w-BN in P63mc by PBE+D3(BJ) → volume 5.9 Å^3/atom [lab value: BN (F-43m): volume = 5.91 Å³/atom (diffraction)]
TaNbN2 in Pmm2, at 3 GPa by DFT (PBE) → calculated Eg 0.00 eV
TiVO₄ in I4̄m2, uniaxial strain ∥ [001]: +1% by DFT (PBE) → volume 11.4 Å^3/atom
IrTiSi4 in R-3m, at 2 GPa by DFT (PBE) → volume 15.7 Å^3/atom
Sn6GeSi9 in R3m by DFT (PBE) → lattice parameter a 4.189 Å, c-axis length 82.39 Å, D_calc 4.128 g/cm3, mean distance to the closest neighbouring atom 2.476 Å
lithium bromide in Fm3̄m, in the unit cell of LiCl by SCAN → bulk modulus B 66 GPa [lab value: unstrained LiBr (rocksalt, Fm-3m): bulk modulus = 23.8 GPa (293 K)]
CdZnS2 in P3m1, -1% biaxial strain in the (11-20) plane by DFT (PBEsol) → volume 21.7 Å^3/atom
TiTa₃O₈ in P2/m by DFT (PBEsol) → Ta-site bond length averaged over the 6 nearest neighbours 2.033 Å